First-principles data

| Compound | Symmetry | System | Functional | Remark | Result | experiment |
|---|---|---|---|---|---|---|
| Li2MnSiSe4 | I-42m | +2.25% biaxial strain in the (001) plane, other dimensions held | r²SCAN | doubtful | hole mass (harmonic mean over directions) 1.455 m_e | - |
| orthorhombic Pd3CaGe | Imma | - | PET-OMat-S (machine-learned potential) | - | shear modulus (Hill average) 23.14 GPa; Young's modulus (Hill average) 62.57 GPa; Poisson's ratio (Hill average) 0.352; longitudinal speed of sound in a polycrystal 3.647 km/s; transverse speed of sound in a polycrystal 1.744 km/s; elastic Debye temperature 219.4 K | - |
| tetragonal Al8PdIrFe6 | I4/mmm | - | BEEF-vdW | doubtful: it includes the strain energy of another functional's geometry | energy of formation -0.47 eV per atom | - |
| cubic GeS2 | Pa-3 | - | DFT-LDA | - | volume 17.8 Å³ per atom | GeS2 (I-42d): volume 22.88 Å³/atom (diffraction) |